Simulation summary

Compound; Space group; System; Method; Atomic volume [Å³ per atom]; lab value
fluorite-type Al2Cu; Fm-3m; started as Fm-3m; LDA; 15.3; Al2Cu (I4/mcm): volume 14.96 Å³/atom (diffraction)
Ge₆SSe₃Te₂; C2/m; -; r2SCAN+rVV10; 23.0; -
CsCl-type MgDy; -; -; PBEsol; 26.8; volume 27.13 Å³/atom (diffraction)
Cd₂ZnTe₃; P3m1; P3m1 ordered phase, 17% dissimilar pairs; PBE; 34.0; -